r²SCAN gives orthorhombic BaZn2As2 a magnetic moment of 0.00 μB per atom.
r²SCAN gives olivine-type Mn2SiS4 (space group Pnma) a bulk modulus of 61 GPa.
r²SCAN predicts that the (0001) face of NbFe (space group No. 166) has a surface energy of 2.55 J/m².
diffusion Monte Carlo on cohesion (with LDA's fixed nodes, against r2SCAN) predicts that BaSi4O9 (space group No. 150) has a correction by diffusion Monte Carlo to the cohesive energy of -0.01 eV per atom.
r2SCAN+DMFT at 600 K with a fixed double counting, paramagnetic gives V2CP MAX phase (space group No. 194) a paramagnet's gap by DMFT of 0.0 eV, a mass enhancement by DMFT of 1.20, an electronic heat capacity coefficient γ by DMFT, per formula unit of 4.6 mJ/(mol K²), a largest instantaneous local moment along one axis by DMFT of 1.74 μB and a paramagnet's largest lasting local moment along one axis by DMFT of 0.10 μB.
HSE06 with spin-orbit coupling predicts that In2GeSe (space group No. 115) has a computed band gap of 0.17 eV.
UppASD on a fit to orders in HSE06 predicts that AgFe2GaTe4 (space group No. 121) has a Néel temperature that the spin dynamics takes of 310 K and a width of the highest magnons' line at 300 K of 5.0 THz.
r²SCAN gives Y6MgSi2S14 (space group No. 143) a bulk modulus of 72 GPa.
r²SCAN predicts that KCa5Mg5AlSi12O36 (space group No. 5) has a shear modulus of 77 GPa and a Young's modulus of 191 GPa.
r²SCAN predicts that the (110) face of Ti6IrGa (space group No. 200) has a surface energy of 2.10 J/m².
rev-vdW-DF2 gives tetradymite (Bi2Te2S) (space group No. 166) a formation energy of -0.30 eV per atom.
the RPA on formation and cohesion (on r2SCAN's orbitals) gives Al4CO4 (space group Cmc21) a cohesive energy by the RPA of 5.91 eV per atom and a formation energy by the RPA of -2.59 eV per atom. In the lab, it shows a formation enthalpy of -2303 kJ/mol (powder, 298.15 K, vapour pressure measurements).
r²SCAN gives the (010) face of Y2Ni2Ga7Ge (space group No. 38) (non-spin-polarized) a work function of 4.14 eV.
r²SCAN gives the (301) face of RhCu8 (space group No. 139) a work function of 4.87 eV.
r2SCAN+rVV10 gives vacancy-ordered double perovskite Cs2TeCl6 a shear modulus of 9 GPa and a Young's modulus of 22 GPa.
r²SCAN gives Ag2HgTeBr2 (space group No. 36) a magnetic moment of 0.00 μB per atom.